According to PBEsol, willemite-II Si₃N₄ (under 2 GPa) has an atomic volume of 9.5 Å³/atom. Experiment gives Si3N4 (P63/m) at ambient pressure a volume of 10.42 Å³/atom (diffraction).
At the rSCAN level, GeBiSbSe4 (space group I-4m2) shows an atomic volume of 26.8 Å³/atom.
According to PET-MAD-S 1.6 (machine-learned potential), Mo has a bulk modulus of 174 GPa. Measurements on Mo (Im-3m) find a bulk modulus of 267 GPa.
At the PBEsol level, Li₂MnN₂ (space group P-3m1, #164) shows a unit-cell edge length a of 2.981 Å, a lattice constant c of 5.329 Å, a density of 3.921 g cm⁻³ and an average nearest-neighbor distance ⟨dNN⟩ of 1.934 Å.
At the AM05 level, LiPtF₆ (space group R-3, #148) shows an atomic volume of 11.8 Å³/atom.
At the PBE level, zinc-blende Sn₀.₅Ge₀.₅ shows an atomic volume of 30.1 Å³/atom.
According to PET-OMat-S (machine-learned potential), In₈N₅P₃ (space group P3m1, #156) has an atomic volume of 19.6 Å³/atom.
At the PET-OMAD-S (machine-learned potential) level, In2PAs (space group P-4m2) shows an atomic volume of 26.8 Å³/atom.
At the MACE-MPA-0 (machine-learned potential) level, GaAlP2 (space group R3m) shows an atomic volume of 20.8 Å³/atom.
According to PBE0@PBE, vacancy-ordered double perovskite Cs₂SnCl₆ (space group Fm-3m, #225) (biaxially strained by -1% in the (001) plane) has a theoretical Eg (direct) of 4.676 eV. In experiments on unstrained Cs2SnCl6 (cubic vacancy-ordered double perovskite, Fm-3m), the optical gap is 3.97 eV (powder, UV-visible reflectance/absorption).
At the Stillinger-Weber (force field) level, Cd5Se4Te (space group I-4m2) (remark: without LO-TO splitting) shows a highest phonon wavenumber at q = 0 (without LO–TO splitting) of 256 1/cm.
According to rVV10, GeGaSbTe₄ (space group R3m, #160) has an E_f of -0.03 eV/atom.